According to r²SCAN, Ge3Si3N8 (space group Imm2) (+3% biaxial strain in the (001) plane) has a distance from nitrogen to the furthest atom in its first coordination sphere of 2.026 Å and an ε_⊥ (normal to the (001) plane) of -2.265 %.
At the PBE level, cubic perovskite PbTiO3 (relaxed from Pmmm) shows a Hill-averaged shear modulus G_H of 91.02 GPa, a Hill Young's modulus E_H of 232.2 GPa, a relative energy vs. the P4mm polymorph of 41.22 meV atom⁻¹, a ν_VRH of 0.276 and a speed of sound (longitudinal, polycrystalline) of 6.041 km/s. In the lab, PbTiO3 (P4mm) shows a Young's modulus of 81 GPa (298 K). In the lab, PbTiO3 (phase not stated) shows a Poisson's ratio of 0.2 (approximate, ceramic with PbTiO3 main phase).
At the PBEsol level, Mg2TiGeO6 (space group R3) shows a CBM effective mass of 1.36 m₀.
According to GFN1-xTB (tight binding), orthorhombic AlB7As8 (space group No. 44) (remark: doubtful: it relaxed to a cell whose proportions differ from the given one's by over 8%) has a V/N of 16.6 Å3/atom.
At the mBJ level, rhombohedral Li2TaNbO6 (space group No. 148) shows a CBM effective mass of 0.79 m₀.
According to SevenNet-0 (machine-learned potential), PdF2-type MgF2 (at p = 5 GPa) has a V/N of 9.9 Å3/atom. In the lab, MgF2 (P42/mnm) at ambient pressure shows a volume of 10.88 Å³/atom (diffraction).
At the HSE06@PBE level, cubic RbCdF3 (space group No. 221) ((110) plane strained biaxially by -2.25%, remaining dimensions unchanged) shows a calculated min. direct gap of 6.838 eV.
According to vdW-DF-cx, hexagonal ScVTe4 (space group No. 187) has a density of states within about 0.2 eV of the Fermi energy of 0.589 states/eV per atom, a near-E_F spin polarization of -2.53 % and a largest local magnetic moment (spin contribution) of 0.910 μ_B.
According to PBE, orthorhombic VAsP (space group No. 62) has a unit cell dimension a of 6.513 Å, a b-axis length of 3.298 Å and a cell parameter along the c axis of 8.039 Å.
According to MACE-MPA-0 (machine-learned potential), trigonal TaNb2P3 (space group No. 164) (remark: without LO-TO splitting) has a maximum zone-center phonon frequency (no LO-TO splitting) of 343 cm^-1.
At the MACE-MPA-0 (machine-learned potential) level, rhombohedral ordered PbSe0.2Te0.8 (space group No. 166) (under uniaxial strain of -4.5% in the [11-20] direction, other dimensions fixed) shows a strain energy per atom of 15.27 meV atom⁻¹ and a stress along the uniaxial loading direction (positive for tension) of -3.289 GPa.
According to SCAN, orthorhombic Li4SnSiP4 (space group No. 38) (at p = 3 GPa) has a density of states within about 0.2 eV of the Fermi energy of 0.177 states/eV per atom.
At the PBE level, monoclinic Ga2B4N5As (space group No. 8) shows a calculated E_gap of 0.00 eV.
At the PBE level, tetragonal Sr2ZrRuO6 (space group No. 87) shows a formation enthalpy of -2.55 eV per atom.
According to SevenNet-0 (machine-learned potential), orthorhombic VTaGe4 (space group No. 26) (under uniaxial strain of +2% in the [001] direction, other dimensions fixed) has a strain energy per atom of 4.146 meV atom⁻¹ and a stress along the uniaxial loading direction (positive for tension) of 3.965 GPa.
According to PBE, rhombohedral Mg6ZnO7 (space group No. 166) has a unit cell dimension a of 3.017 Å, a cell parameter along the c axis of 51.69 Å, a crystal density of 3.950 g/cm3 and an average distance from each atom to its closest neighbor of 2.128 Å.
At the PET-MAD-S 1.6 (machine-learned potential) level, tetragonal LiAgCl2 (space group No. 123) shows a V/N of 20.0 Å3/atom.
According to RPBE+SOC, a 2D sheet of HfS2 has a calculated min. direct gap of 2.021 eV.
According to mBJ, Pb2ZrTiO6 (space group P4/mmm) (at 3 GPa) has a hole effective mass m_h* harmonically averaged over directions of 0.552 m₀.
At the r²SCAN level, Ti4C3N (space group Pm-3m) shows a V/N of 10.0 Å3/atom.
According to PET-OMat-S (machine-learned potential), trigonal GaAl2N2Sb (space group No. 156) (remark: without LO-TO splitting) has a maximum zone-center phonon frequency (no LO-TO splitting) of 648 cm^-1.
At the PBE+U level, orthorhombic SrCr2O4 (space group No. 31) shows a largest local magnetic moment (spin contribution) of 2.920 μ_B.
According to PET-OMat-S (machine-learned potential), SiGe (space group P-3m1) has a V/N of 22.0 Å3/atom.
At the PET-OMat-S (machine-learned potential) level, Co2CuAl2 (space group R-3m) shows a frequency of the lowest Γ-point optical mode (negative values denote imaginary frequencies) of 94.07 cm^-1.
According to PBE, monoclinic LuSc3Mn4Si4 (space group No. 6) has a formation enthalpy of -0.59 eV per atom.
According to PBEsol, cubic spinel CuCr2O4 has a largest local magnetic moment (spin contribution) of 2.166 μ_B. As measured, CuCr2O4 (Fddd) has an ordered moment of 2.61 μB (for Cr, 2 K, neutron powder diffraction).
At the MACE-MPA-0 (machine-learned potential) level, a 2D sheet of ordered GaTe0.5Se0.5 (biaxial in-plane strain ε = +3%) shows a strain energy per atom of 11.94 meV atom⁻¹ and an average in-plane stress (tensile positive) of 1.756 N/m.
At the rVV10 level, HfZrO4 (space group Pc) (-1.5% biaxial strain in the (001) plane, other dimensions held) shows a calculated E_gap of 3.97 eV.
At the TASK level, tetragonal ordered Ga0.25Al0.75N (space group No. 115) ((110) plane strained biaxially by -3.6%, remaining dimensions unchanged) shows a CBM effective mass of 0.36 m₀.
According to optB86b-vdW, a sheet of MnPS3 (on the lattice of MnPSe3) has a largest local magnetic moment (spin contribution) of 4.296 μ_B.
At the LDA level, trigonal Sn2Pt2S7Se (space group No. 156) ((0001) plane strained biaxially by -2.25%, remaining dimensions unchanged) shows a CBM effective mass of 0.35 m₀.
According to PBEsol, trigonal In6PAs3Sb2 (space group No. 156) (remark: doubtful: it includes the strain energy of another functional's geometry) has a formation enthalpy of -0.04 eV per atom.